First-principles data

According to DFT (PBEsol), stannite Cu2ZnGeS4 [I-42m] (+2.4% uniaxial strain along [001], other dimensions held) (remark: without LO-TO splitting) has a highest zone-center phonon frequency of 356 cm⁻¹.
According to DFT (PBEsol), wurtzite ZnTe [P63mc] (+2.4% biaxial strain in the (10-10) plane) (remark: without LO-TO splitting) has a highest zone-center phonon frequency of 177 cm⁻¹. Measurements on unstrained ZnTe (F-43m) find a highest zone-centre phonon of 176.8 cm⁻¹ (inelastic neutron scattering at room temperature).
According to PET-MAD-S 1.6 (machine-learned potential), Au2 Ge1 S1 Se2 [Imm2] (remark: without LO-TO splitting) has a highest zone-center phonon frequency of 292 cm⁻¹.
At the HSE06+D3 level, CaMgBiBr [R-3m] (remark: without LO-TO splitting) shows a highest zone-center phonon frequency of 254 cm⁻¹.